DFT results

PBE+D3(BJ) gives NbS₃TeW in P6̄m2 a volume of 19 A^3/atom. DFT (r2SCAN) gives GeMgP₂ in R3̄m a volume of 18 A^3/atom. revPBE gives B2 AlCo in Pm3̄m (P = 6 GPa) a volume of 11 A^3/atom. DFT (LDA) gives Hf₂S₃Se₅Zr₂ in P3m1 (+3% (0001) biaxial strain) a volume of 24 A^3/atom. DFT (PBEsol) gives S₁₀Ta₃V in Pm a volume of 26 A^3/atom. MACE-MPA-0 (machine-learned potential) predicts that Ba₂FeMnO₆ in P4/mmm has a volume of 13 A^3/atom. In experiments on unstrained LaZn2 (Imma), the volume is 23.00 Å³/atom (diffraction). DFT (r2SCAN) predicts that LaZn₂ in Imma (+1.6% (001) biaxial strain) has a volume of 22 A^3/atom. SevenNet-0 (machine-learned potential) gives AlCdInO₄ in R3m a volume of 13 A^3/atom. Experiment gives Bi (R-3m) at ambient pressure a volume of 35.38 Å³/atom (diffraction). DFT (PBE) predicts that simple cubic Bi in Pm3̄m (P = 0.5 GPa) has a volume of 35 A^3/atom. When GaSe (P63/mmc) is measured, the volume is 24.13 Å³/atom (diffraction). r2SCAN+rVV10 predicts that GaSe in C2/m has a volume of 25 A^3/atom. DFT (PBEsol) predicts that MoAg in Cmmm has a volume of 16 A^3/atom. Experiment gives FeNi3 (Pm-3m) a volume of 11.14 Å³/atom (diffraction). DFT (PBEsol) predicts that awaruite (FeNi₃) has a volume of 11 A^3/atom. DFT (PBE) predicts that Pb₄Sn₃Te₇ in C2/m (uniaxial strain ε = +3% along [100]) has a volume of 35 A^3/atom. PET-OMat-S (machine-learned potential) gives Ta2AgAl in Pmmm a volume of 17 A^3/atom. MACE-MPA-0 (machine-learned potential) predicts that MoSi₆W₂ in C2/m (+1% (010) biaxial strain) has a volume of 14 A^3/atom. DFT (LDA) gives L12 AlPt₃ a volume of 14 A^3/atom. DFT (PBE) predicts that Cu₂GaO₄Sc in P3̄m1 has a volume of 12 A^3/atom. Experimentally, CW (P-6m2) has a volume of 10.38 Å³/atom (300 K, diffraction). DFT (PBE) gives hexagonal CW in P6̄m2 a volume of 11 A^3/atom. DFT (r2SCAN) predicts that FeS₈V₄ in F4̄3m has a volume of 18 A^3/atom. r2SCAN+rVV10 predicts that Pb2SeTe in R3m has a volume of 40 A^3/atom. DFT (PBEsol) predicts that AsGa₅P₂Sb₂ in Cm (uniaxial strain ε = -4.5% along [001]) has a volume of 23 A^3/atom. DFT (PBEsol) gives Ga₅N₂P₃ in Imm2 a volume of 16 A^3/atom. DFT (PBEsol) gives NbO₈VW in Cm a volume of 13 A^3/atom. PET-OMat-S (machine-learned potential) gives Hf₂V in P3̄m1 a volume of 20 A^3/atom. rev-vdW-DF2 predicts that SSe₆TeW₄ in Cm (-2.25% (100) biaxial strain) has a volume of 20 A^3/atom. Experimentally, NaBiO3 (R-3) has a volume of 14.31 Å³/atom (diffraction). DFT (r2SCAN) gives NaBiO3 in R3c (started as R3c) a volume of 13 A^3/atom. DFT (PBE) gives AgAu₂Sb₂ in I4/mmm a volume of 23 A^3/atom. PET-MAD-S 1.6+D3(BJ) (machine-learned potential) predicts that C₃GeSi₃Sn in Cm (uniaxial strain ε = +2% along [100]) has a volume of 14 A^3/atom. When CO2 (Pa-3) is measured, the volume is 14.82 Å³/atom (150 K, diffraction). DFT (LDA) predicts that CO₂ in P4₂/mnm has a volume of 8 A^3/atom. PET-OMat-S (machine-learned potential) predicts that CNNbZr in R3m (+2% (0001) biaxial strain) has a volume of 12 A^3/atom. WC gives Li2CrCoP2 in P-4m2 a volume of 14 A^3/atom. DFT (PBE) predicts that AsGaInSb in Pmm2 has a volume of 30 A^3/atom.